lead telluride, sheet
functional: PBE
conduction band minimum below the vacuum level: 3.9 eV

TaW3O8 in Pmmm, -2.25% biaxial strain in the (100) plane, other dimensions held
functional: LDA
calculated band-gap energy: 0.0 eV

Ni4CoSi10 in R-3m, rhombohedral, uniaxial [0001] strain of -0.75%
functional: MACE-MPA-0 (machine-learned potential)
energy relative to the unstrained structure: 0.428 meV atom⁻¹
applied uniaxial stress (σ > 0 for tension): -1.410 GPa

CrCsTe2O6 in P6_3mc, hexagonal
functional: PBE+U
enthalpy of formation: -1.8 eV per atom

nickel in Fd-3m, cubic
functional: PET-OMat-S (machine-learned potential)
longitudinal wave velocity of the polycrystalline aggregate: 5.771 km s⁻¹
transverse wave speed cT in a polycrystalline solid: 3.009 km s⁻¹
elastic Debye temperature θD: 446.2 K
experimental value: Ni (Fm-3m): longitudinal speed of sound 6.04 km/s (polycrystal, 295 K), transverse speed of sound 3 km/s (isotropic), Debye temperature 440 K (calorimetric, fit at T near theta/2)

Ge3C in P-4m2, tetragonal
functional: PBEsol
cell volume per atom: 17 Å³/atom

GaLiCs2Cl6 in P4/mmm, tetragonal
functional: PBEsol
calculated lowest direct bandgap: 0.969 eV

CoTi2La3O9 in P4/mmm, tetragonal, pressurized to 16 GPa
functional: LDA
magnetization M: 0.0 μB per atom